Calculated properties

With HSE, we obtain for lead zirconate [P2_1/c, monoclinic] a V/N of 15.0 Å^3/atom. In experiments on PbZrO3 (Pbam), the volume is 14.27 Å³/atom (100 K, diffraction). With AM05, we obtain for tetragonal magnesium fluoride a V/N of 11.4 Å^3/atom. Experiment gives it a volume of 10.87 Å³/atom (diffraction).